Calculated properties

TaWMoN3 (space group R3) by PET-OMat-S (machine-learned potential) → mean atomic volume 11 Å3/atom
inverse Heusler Mn2RuSn, -1% (111) biaxial strain by SevenNet-l3i5 (machine-learned potential) → mean atomic volume 15 Å3/atom
scandium ruthenium carbide ScRu3C (space group Pm-3m) by r2SCAN → mean atomic volume 13 Å3/atom
Al2InP2Sb (space group I-4m2) by PBEsol → mean atomic volume 25 Å3/atom
CGe4Sn (space group P3m1) by PET-OMAD-S (machine-learned potential) → mean atomic volume 21 Å3/atom
SrAgO2 (space group P4/mmm) by PBEsol → mean atomic volume 15 Å3/atom
Si4Ge3Sn (space group Cm), -2% biaxial strain in the (001) plane by PBEsol → mean atomic volume 23 Å3/atom
yttrium germanide YGe (space group P21/m) by GAM → mean atomic volume 23 Å3/atom
L10 MnPt, +1.5% (110) biaxial strain by r2SCAN → mean atomic volume 15 Å3/atom [observed: unstrained MnPt (P4/mmm): volume = 13.79 Å³/atom (diffraction)]
AlBGaSb3 (space group Imm2) by LDA → mean atomic volume 24 Å3/atom
Ca3BN3 (space group P4/mmm) by WC → mean atomic volume 14 Å3/atom [observed: volume = 14.78 Å³/atom (diffraction)]
AlCNSi (space group P3m1), -1.5% (11-20) biaxial strain by LDA → mean atomic volume 10 Å3/atom